Formula  Symmetry  System  Theory  Remark  Result  experiment
LiSn2I5  C2, #5  -  HSE06  -  calculated band-gap energy 1.70 eV  -
SnSi4C5  I-4m2, #119  -  GFN1-xTB (tight binding)  -  volume per atom 11.7 A^3/atom  -
Ca2PtAu  Amm2  -  HSE06  -  D(E) averaged from about 0.2 eV below to about 0.2 eV above EF 0.324 states/eV per atom; average vF 6.815 10⁵ m/s  -
TiNbMoGe  P4mm, #99  -  PBEsol  -  elastic tensor component C13 126.9 GPa; elastic tensor component C33 322.2 GPa; elastic tensor component C44 91.30 GPa; direction-averaged ωp 4.376 eV; intraband plasma frequency ωp (E ∥ ab) 4.658 eV; ωp ∥ c 3.750 eV  -
Ag2ZnCd  I-4m2, #119  on the lattice of Ag2ZnIn  r²SCAN  -  phonon-limited in-plane resistivity ρab at 300 K 6.816 micro-ohm cm; phonon contribution to the c-axis resistivity at 300 K 8.150 micro-ohm cm; total EPC strength λ 0.519; electron mean free path at 300 K 12.93 nm  -
Co3Al2Ge2  Immm, #71  -  HSE06  -  D(E) averaged from about 0.2 eV below to about 0.2 eV above EF 0.270 states/eV per atom  -
Be2PN3  Cmc21, #36  +1.5% uniaxial strain along [001]  r²SCAN  -  strain energy Es 3.057 meV atom⁻¹; uniaxial normal stress (compression negative) 8.287 GPa  -
In2PAs  P21/m, #11  -  evGW0@r2SCAN  -  calculated lowest direct band-gap energy E_dir 0.701 eV  -
B3N2P  I-4m2, #119  -0.75% biaxial strain in the (110) plane  GAM  -  calculated band-gap energy 1.52 eV  -
Ag3Ga2  P-3m1  -  MS-B86bl  -  E_f 0.00 eV per atom  -
Zr4AgZn  P4/mmm, #123  -  PBEsol  -  lowest Γ-point phonon frequency excluding acoustic modes (imaginary reported as negative) 83.48 cm⁻¹; phonon-limited in-plane resistivity ρab at 300 K 52.54 micro-ohm cm; phonon contribution to the c-axis resistivity at 300 K 65.04 micro-ohm cm; total EPC strength λ 0.621; electron mean free path at 300 K 2.783 nm  -
Na2YBiTe4  P2/m, #10  -  r²SCAN  -  lowest Γ-point phonon frequency excluding acoustic modes (imaginary reported as negative) 39.80 cm⁻¹; average electronic part of the relative permittivity 8.628; n∞ (orientational average) 2.937  -
Hg2SnPbP4  I-4, #82  -  PET-OMat-S (machine-learned potential)  -  bulk modulus B 50 GPa  -
MgZn2SSe2  Cmc21, #36  -  HSE06  -  E_f -1.09 eV per atom  -
Rb2NaAuO  P4/mmm  -  SevenNet-l3i5+D3(BJ) (machine-learned potential)  -  elastic tensor component C44 13.13 GPa; ν_VRH 0.241; polycrystalline longitudinal sound velocity 2.782 km/s; transverse elastic wave velocity in the polycrystal 1.625 km/s; Debye temperature from elastic wave velocities 176.5 K  -
LiO2Cl  Cmcm, #63  -  HSE06+BSE  -  lowest direct exciton binding energy 3.263 eV; spectral position of the lowest-energy bright exciton 3.920 eV  -
Co2TaSi2  I4/mmm, #139  -  r2SCAN+SOC  -  volume per atom 12.4 A^3/atom  -
ScAl2CNO  R-3m  -3% uniaxial strain along [11-20]  PBEsol  -  strain energy Es 10.18 meV atom⁻¹; uniaxial normal stress (compression negative) -9.785 GPa  -
CdPb3Se3Te  R3m, #160  -  HSE06  -  calculated band-gap energy 1.57 eV  -
CdHg2In3Sb3Se3  Cm, #8  -  B3PW91  -  calculated band-gap energy 0.46 eV  -
Rb2Zn2H4ClF  I4/mmm, #139  -  PET-MAD-S 1.6 (machine-learned potential)  -  E_f -0.72 eV per atom  -
MgCd2CoO4  R3m, #160  -  PBEsol+DMFT  not the ground state  largest persistent d-electron local moment in the paramagnet 2.864 μ_B; max. d-shell μ_inst 2.887 μ_B  -
HfTaW4C4  P2/m, #10  -  r²SCAN  -  polycrystalline longitudinal sound velocity 5.785 km/s; transverse elastic wave velocity in the polycrystal 3.108 km/s; Debye temperature from elastic wave velocities 449.9 K  -
monoclinic NbTe2  -  -  rVV10  -  volume per atom 27.6 A^3/atom  volume = 26.20 Å³/atom (diffraction)